Computed values

Formula  Space group  Case  Theory  Theoretical Eg [eV]  measured
triclinic CH3N3O2Se  P-1  -  DSH  7.14  -
Zr3MoRu2Si3  Amm2  -  DFT (PBEsol)  0.00  -
HfSn3S4Se2Te2  Cm  -2.4% biaxial strain in the (001) plane  HSE06+D3(BJ)  0.00  -
tetragonal TaScSr2O6  P4/mmm  -  PBE0  3.36  -
monoclinic Al2SeS  P2_1/m  using the Ga2SeS cell parameters  rev-vdW-DF2  1.14  -
BaCd2P2  P-3m1  -  HSE06@PBE  1.40  band gap 1.46 eV (powder, photoluminescence)
orthorhombic MoTaCr2C4  Pmm2  Pmm2-ordered, unlike-pair fraction 22%  r2SCAN meta-GGA  0.00  -
trigonal PbGe3C2  P3m1  -0.75% (11-20) biaxial strain  r2SCAN meta-GGA  0.00  -
monoclinic AuNi3Hf4  Pm  -  BEEF-vdW  0.00  -
orthorhombic Pd3Se2  Cmcm  using the Ni3Se2 cell parameters  PBEsol+DMFT  0.00  -
hexagonal GaCoMoC  P-6m2  -  r²SCAN+rVV10  0.00  -
trigonal Nb2SSeTe2  P3m1  -  HSE06 hybrid DFT  0.00  -
LaLuAsBi  R3m  on the lattice of LaLuSbBi  rSCAN  0.00  -
TlCuO2  P63/mmc  +3% biaxial strain in the (0001) plane, other dimensions held  HSE06 hybrid DFT  0.00  -
VCo2Ge  Fm-3m  -  DFT (PBEsol)  0.00  -
orthorhombic Ni4AlPt3  Pmm2  -  HSE06 hybrid DFT  0.00  -
tetragonal AlMo6Si  P4/mmm  using the Fe6AlSi cell parameters  DFT-LDA  0.00  -
monoclinic Ti3Si5Ge  C2  -2.25% axial strain in the [100] direction  DFT-LDA  0.00  -
rhombohedral elemental mercury  -  -  DFT-LDA  0.00  band gap 0 eV (solid, a metal, no gap)
L12 PtNi3  Pm-3m  -1% biaxial strain in the (111) plane  TM  0.00  -
2H-WSSe  P63mc  -  r²SCAN+rVV10  1.02  WSSe (P3m1): optical gap 1.9 eV (film, 1 layer, 0 K, photoluminescence)
Ca2Ni3CuSiGe  P3m1  -  HSE06 hybrid DFT  0.00  -
orthorhombic Pt3Ti2  Cmcm  -  HSE06 hybrid DFT  0.00  -
Pt6Cu3AlIn2  C2/m  -  DFT-LDA  0.00  -